With PET-OMat-S (machine-learned potential), we obtain for Na2GeBr3Cl [#38] a highest Gamma-point phonon wavenumber of the calculated cell of 191.5 cm^-1.
Calculations on Y2Rh2In [#71] with PET-OMat-S (machine-learned potential) (remark: without LO-TO splitting) yield a maximum zone-center phonon frequency (no LO-TO splitting) of 187 cm^-1.
With r2SCANh, we obtain for K2NaBi [#194] (-2% (0001) biaxial strain) a computed min. direct gap of 0.699 eV.
With r²SCAN, we obtain for YScIn2N4 [#166] (+0.8% [0001] uniaxial strain) a strain energy of 0.709 meV atom⁻¹ and a σ (uniaxial, tension positive) of 2.471 GPa.
With r²SCAN, we obtain for Mg4AuGa [#97] (lattice parameters set to Mg4CuGa values) a density of states within about 0.2 eV of the Fermi energy of 0.353 states/eV per atom.
Calculations on VWNbC3 [#44] with PBEsol yield a formation energy per atom of -0.33 eV atom⁻¹.
Calculations on Ca3Y2ScPt6 [#5] with HSE06 yield a formation energy per atom of -1.12 eV atom⁻¹.
Calculations on SnSi6C [#111] (-2.4% (001) biaxial strain) with GFN1-xTB (tight binding) yield a strain energy of 9.590 meV atom⁻¹ and a direction-averaged in-plane stress σ_ip (positive for tension) of -3.261 GPa.
With r²SCAN, we obtain for Sr2MgB2S6 [#12] a theoretical density of 2.951 g/cc, a mean nearest-neighbour (NN) spacing of 2.101 angstrom, a unit-cell edge length a of 11.11 angstrom, a unit cell dimension b of 6.367 angstrom, a c of 7.459 angstrom and a lattice parameter β (conventional cell) of 118.1 deg.
With PBEsol, we obtain for ZrTa2C [#65] (-1% (001) biaxial strain) (remark: without LO-TO splitting) a maximum zone-center phonon frequency (no LO-TO splitting) of 751 cm^-1.
With r²SCAN, we obtain for HfAuZn2 [#71] a cell volume per atom of 16.2 Å³ per atom.
With PET-OMAD-S (machine-learned potential), we obtain for Mg2Cd3S4Se [#44] (+1.5% (001) biaxial strain) a cell volume per atom of 24.6 Å³ per atom.
With r²SCAN, we obtain for In5GaS8 [#82] (+1% [110] uniaxial strain) a c of 7.862 angstrom, a theoretical density of 4.542 g/cc, a mean nearest-neighbour (NN) spacing of 2.466 angstrom, a distance from gallium to the closest atom in its first coordination shell of 2.323 angstrom, a distance from Ga to its farthest first-shell neighbor of 2.323 angstrom and a ⟨ε_⊥⟩ of -0.240 %.
Calculations on Ti4VIr3 [I4/mmm] with r²SCAN yield a computed VBM–CBM gap of 0.00 eV.
With r²SCAN, we obtain for HgZn3S2Se2 [#156] a lowest Γ-point phonon frequency excluding acoustic modes (imaginary reported as negative) of 26.82 cm^-1 and a lattice thermal conductivity κ_⊥ (normal to c) at 300 K of 3.182 W m-1 K-1.
Calculations on Lu3ScIn4 [I4/mmm] with HSE06 yield a density of states within about 0.4 eV of the Fermi energy of 0.602 states/eV per atom, a polycrystalline shear modulus in the Voigt-Reuss-Hill approximation of 35.88 GPa, a Hill-averaged Young's modulus of 90.42 GPa, a highest Gamma-point phonon wavenumber of the calculated cell of 191.6 cm^-1, a mixing energy relative to ScIn and LuIn in the P4/mmm structure of 9.836 meV atom⁻¹ and a Poisson's ratio (Hill) of 0.260.
With MACE-MPA-0 (machine-learned potential), we obtain for LaAuOS [#67] a formation energy per atom of -2.07 eV atom⁻¹.
Calculations on YScSi [#129] with PBEsol yield an intrinsic resistivity at 300 K of 83.9 micro-ohm cm.
In experiments on unstrained SiO2 (P3221), the volume is 12.55 Å³/atom (diffraction). Calculations on beta-cristobalite SiO2 [#122] (+4.5% (110) biaxial strain) with optB88-vdW yield a cell volume per atom of 15.7 Å³ per atom.
With r2SCAN+D4, we obtain for BiSb3Te4S2 [#6] an electron effective mass of 0.10 m0.
With MS-B86bl, we obtain for BaAg2SiSe4 [I-42m] a hole conductivity effective mass (directional harmonic mean) of 0.451 m0.
Calculations on Au5Ag [#123] with SOGGA yield a cell volume per atom of 16.6 Å³ per atom.
Calculations on La3In2Si [#164] with r²SCAN yield a theoretical density of 6.457 g/cc, a mean nearest-neighbour (NN) spacing of 3.249 angstrom, a unit-cell edge length a of 5.433 angstrom, a c of 6.784 angstrom and a mean Si-site bond distance (CN = 8) of 3.279 angstrom.
With HSE06, we obtain for InBAl2Sb4 [#82] a computed min. direct gap of 1.113 eV and a hole conductivity effective mass (directional harmonic mean) of 0.161 m0.